According to rev-vdW-DF2, trigonal TaReS₃Te (#156) has a volume of 19.9 Å³ per atom.
At the r²SCAN level, tetragonal ZrTa₂Mo (#123) shows a volume of 18.6 Å³ per atom.
According to vdW-DF3-opt1, orthorhombic PbSbO₂I (#63) has a volume of 21.5 Å³ per atom.
According to r²SCAN, tetragonal W₂NiSi (#123) has a volume of 13.7 Å³ per atom.
At the GGA-PBEsol level, orthorhombic PbCl₂ (pressurized to 4 GPa) shows a volume of 23.1 Å³ per atom. When PbCl2 (Pnma) at ambient pressure is measured, the volume is 25.91 Å³/atom (diffraction).
According to optPBE-vdW, monoclinic LaCl (#12) has a volume of 33.5 Å³ per atom.
According to HSE12s, MoP2 (P-6m2) has a volume of 15.9 Å³ per atom.
According to GGA-PBEsol, orthorhombic GeSiO₄ (#65) (pressurized to 16 GPa) has a volume of 8.2 Å³ per atom.
According to r²SCAN, rhombohedral In₄BN₂Sb₃ (#160) has a volume of 22.8 Å³ per atom.
According to r²SCAN+D4, Mg4ZnS2Se3 (Imm2) (-0.75% biaxial strain in the (001) plane) has a volume of 23.7 Å³ per atom.
At the GFN1-xTB (tight binding) level, monoclinic GaAlAs₂ (#10) shows a volume of 24.4 Å³ per atom.
According to PET-OMAD-S (machine-learned potential), In2AlGaS4 (P1) has a volume of 23.2 Å³ per atom.
At the HSE level, Sc3Ni2Zn (P4/mmm) shows a volume of 16.7 Å³ per atom.
According to mBEEF, YZrIr2Al (I-4m2) (+1.2% uniaxial strain along [001]) has a volume of 19.6 Å³ per atom.
According to PET-OMat-S (machine-learned potential), Pb2OSe (I-42d) (remark: doubtful: it relaxed to a cell whose proportions differ from the given one's by over 8%) has a volume of 29.4 Å³ per atom.
According to HSE, monoclinic HfZrV₁₀ (#12) (+0.8% (001) biaxial strain) has a volume of 14.8 Å³ per atom.